First-principles data

NaAlTe2 (P-3m1) / PBEsol / single-crystal elastic constant C13 17.37 GPa / single-crystal elastic constant C33 59.08 GPa / single-crystal elastic constant C44 17.21 GPa / isotropic Poisson ratio (VRH) 0.262 / polycrystalline longitudinal sound velocity 3.731 km s⁻¹ / transverse elastic wave velocity in the polycrystal 2.119 km s⁻¹
TaZnAl₂ (I4/mmm, #139) / BLYP / single-crystal elastic constant C13 55.76 GPa / single-crystal elastic constant C33 223.4 GPa / single-crystal elastic constant C44 75.87 GPa / isotropic Poisson ratio (VRH) 0.235 / polycrystalline longitudinal sound velocity 5.320 km s⁻¹ / transverse elastic wave velocity in the polycrystal 3.130 km s⁻¹
BAl₃P₃As (P3m1, #156) / PBEsol / single-crystal elastic constant C13 47.59 GPa / single-crystal elastic constant C33 220.4 GPa / single-crystal elastic constant C44 36.73 GPa / isotropic Poisson ratio (VRH) 0.280 / HV (empirical estimate) 6.988 GPa / polycrystalline longitudinal sound velocity 7.271 km s⁻¹
Zr₄FeCu₃ (P4/mmm, #123) / PBEsol / single-crystal elastic constant C13 120.4 GPa / single-crystal elastic constant C33 167.8 GPa / single-crystal elastic constant C44 36.51 GPa / max. atomic spin moment ms 0.851 μB / isotropic Poisson ratio (VRH) 0.389 / polycrystalline longitudinal sound velocity 4.820 km s⁻¹
CsNa₂As (R-3m, #166) / r2SCAN / single-crystal elastic constant C13 0.95 GPa / single-crystal elastic constant C33 17.05 GPa / single-crystal elastic constant C44 4.70 GPa / isotropic Poisson ratio (VRH) 0.213 / polycrystalline longitudinal sound velocity 2.914 km s⁻¹ / transverse elastic wave velocity in the polycrystal 1.760 km s⁻¹
ScAgSe₂ (P3m1, #156) / r2SCAN / single-crystal elastic constant C13 48.99 GPa / single-crystal elastic constant C33 106.2 GPa / single-crystal elastic constant C44 8.69 GPa / isotropic Poisson ratio (VRH) 0.378 / polycrystalline longitudinal sound velocity 3.979 km s⁻¹ / transverse elastic wave velocity in the polycrystal 1.760 km s⁻¹
ZrGaAl₂ (P4/mmm, #123) / HSEsol+SOC / single-crystal elastic constant C13 67.30 GPa / single-crystal elastic constant C33 184.3 GPa / single-crystal elastic constant C44 66.91 GPa / isotropic Poisson ratio (VRH) 0.261 / polycrystalline longitudinal sound velocity 6.052 km s⁻¹ / transverse elastic wave velocity in the polycrystal 3.444 km s⁻¹
carbon disulfide (R-3m, #166) / HSE06+D3 / single-crystal elastic constant C13 0.01 GPa / single-crystal elastic constant C33 20.10 GPa / single-crystal elastic constant C44 0.62 GPa / isotropic Poisson ratio (VRH) 0.341
In₄C₂SSe (I-4, #82) / r2SCAN / single-crystal elastic constant C13 68.13 GPa / single-crystal elastic constant C33 111.1 GPa / single-crystal elastic constant C44 54.55 GPa / isotropic Poisson ratio (VRH) 0.301 / polycrystalline longitudinal sound velocity 4.844 km s⁻¹ / transverse elastic wave velocity in the polycrystal 2.583 km s⁻¹
PtAl (R-3m, #166) / r2SCAN / single-crystal elastic constant C13 140.2 GPa / single-crystal elastic constant C33 398.4 GPa / single-crystal elastic constant C44 78.43 GPa / isotropic Poisson ratio (VRH) 0.353 / polycrystalline longitudinal sound velocity 4.702 km s⁻¹ / transverse elastic wave velocity in the polycrystal 2.239 km s⁻¹
CsRbBr₂I₄ (R-3m, #166) / PBEsol / single-crystal elastic constant C13 0.14 GPa / single-crystal elastic constant C33 30.30 GPa / single-crystal elastic constant C44 2.30 GPa / isotropic Poisson ratio (VRH) 0.319 / polycrystalline longitudinal sound velocity 1.770 km s⁻¹ / transverse elastic wave velocity in the polycrystal 0.912 km s⁻¹
MnRu₂Al₃ (P4/mmm, #123) / PBEsol / single-crystal elastic constant C13 148.0 GPa / single-crystal elastic constant C33 267.2 GPa / single-crystal elastic constant C44 122.5 GPa / max. atomic spin moment ms 2.440 μB / magneto-crystalline anisotropy energy per atom (positive values indicate an easy axis) -0.064 meV atom⁻¹ / uniaxial magnetocrystalline anisotropy constant Ku (positive for easy axis) -0.784 MJ/m³
TiVNb₂S₈ (P-3m1, #164) / rVV10 / single-crystal elastic constant C13 15.92 GPa / single-crystal elastic constant C33 52.78 GPa / single-crystal elastic constant C44 14.44 GPa / max. atomic spin moment ms 1.049 μB / isotropic Poisson ratio (VRH) 0.241
carbon dioxide (R-3m, #166) / LDA / single-crystal elastic constant C13 2.50 GPa / single-crystal elastic constant C33 42.06 GPa / single-crystal elastic constant C44 4.63 GPa / isotropic Poisson ratio (VRH) 0.294 [expt.: CO2 (Pa-3): Poisson's ratio 0.26 (80 K)]
AlMnNi2C (P4/mmm) / PBEsol / single-crystal elastic constant C13 112.2 GPa / single-crystal elastic constant C33 526.7 GPa / single-crystal elastic constant C44 109.9 GPa / max. atomic spin moment ms 0.229 μB / isotropic Poisson ratio (VRH) 0.280 / polycrystalline longitudinal sound velocity 7.643 km s⁻¹
ScFeC2 (P4/nmm) / PBEsol / single-crystal elastic constant C13 128.2 GPa / single-crystal elastic constant C33 399.2 GPa / single-crystal elastic constant C44 66.33 GPa / max. atomic spin moment ms 0.816 μB / isotropic Poisson ratio (VRH) 0.301 / polycrystalline longitudinal sound velocity 8.065 km s⁻¹